| Formula | Space group | Case | Method | Remark | Result | experiment |
|---|---|---|---|---|---|---|
| SrCd2Ag3 | P6/mmm | - | HSE06 | - | DOS near EF (about ±0.2 eV) 0.287 states/eV per atom | - |
| orthorhombic carborundum (SiC) | No. 24 | - | HSE06 | - | theoretical Eg^dir 0.168 eV | SiC (cubic, F-43m): smallest direct gap 6.0 eV (300 K) |
| monoclinic La2CrMoO8 | No. 5 | - | r²SCAN | doubtful | magnetic moment per atom 0.17 μB per atom | - |
| tetragonal VMnRu2 | No. 123 | - | PBEsol | - | lowest optical-branch frequency at the BZ center (negative for an imaginary mode) 103.9 1/cm | - |
| cubic wolfram (W) | No. 229 | +2.25% uniaxial strain along [110] | HSE06 | - | theoretical E_gap 0.00 eV | unstrained W (Im-3m): band gap 0 eV (a metal, no gap) |
| Sr2EuAl | P4mm | - | HSE06 | - | bulk modulus 18 GPa | - |
| orthorhombic Ti4Pt4Ge3Si | No. 25 | - | r²SCAN | - | lattice parameter a 4.189 Å; b 8.383 Å; c-axis lattice parameter 5.928 Å; mass per unit volume 9.712 g/cm^3; avg. NN distance rNN 2.545 Å | - |
| rhombohedral Mg3Pb4S7 | No. 166 | +2.25% uniaxial strain along [0001] | PBEsol | - | mean atomic volume 22.2 Å³ per atom | - |